Computed values

crystal & space group & method & V/N [Å3/atom] & observed \\
\hline
ilmenite-type manganese metastannate & R-3 & DFT (r2SCAN) & 12.0 & volume = 12.02 Å³/atom (diffraction) \\
Dy2Te4O11 & C2/c & hybrid DFT (HSE06) & 14.7 & volume = 14.40 Å³/atom (diffraction) \\
Cd4HgO5 & I4/m & r²SCAN+rVV10 & 13.1 & - \\
spinel CdCr2O4 & Fd-3m & DFT (r2SCAN) & 11.4 & volume = 11.34 Å³/atom (diffraction) \\
Rh4Sc3 & R-3 & r²SCAN+rVV10 & 15.8 & - \\
Mg4Te3S & P-4m2 & r²SCAN+rVV10 & 30.2 & - \\
Al4Hf3C6 & R-3m & DFT (r2SCAN) & 11.9 & - \\
Tl2Te2O5 & P21/c & r²SCAN+rVV10 & 17.9 & - \\
copper tantalum telluride (Cu3TaTe4) & P-43m & DFT (r2SCAN) & 26.5 & - \\
Ga3Ru4W & Im-3m & rev-vdW-DF2 & 14.0 & - \\
Al6Ba5O14 & Cmc2_1 & DFT (r2SCAN) & 15.3 & - \\
SnCaSr & Pnma & r²SCAN+rVV10 & 34.5 & volume = 35.12 Å³/atom (diffraction) \\
SnLi2TeO6 & Pnn2 & r²SCAN+rVV10 & 10.8 & volume = 10.89 Å³/atom (diffraction) \\
CuPdS2 & Pmna & DFT (r2SCAN) & 18.4 & - \\
Y4Pt3Ga & Pmm2 & DFT (r2SCAN) & 22.5 & - \\
Ta3SiC & Cmcm & DFT (r2SCAN) & 14.2 & - \\
KCs3S4 & Immm & r²SCAN+rVV10 & 36.7 & - \\
Ag2GeTeS2 & Imm2 & DFT (r2SCAN) & 25.3 & - \\
In3ZnSc4 & Im-3m & DFT (r2SCAN) & 21.4 & - \\
TaZr2C3 & I4/mmm & DFT (r2SCAN) & 12.3 & - \\
Gd6TeO12 & R-3 & DFT (r2SCAN) & 14.2 & - \\
BeZn3O4 & I-42m & DFT (r2SCAN) & 10.3 & - \\
Y3Te4 & C2/m & r²SCAN+rVV10 & 32.5 & - \\
Ga3Ba6O & Cmc2_1 & DFT (r2SCAN) & 40.4 & - \\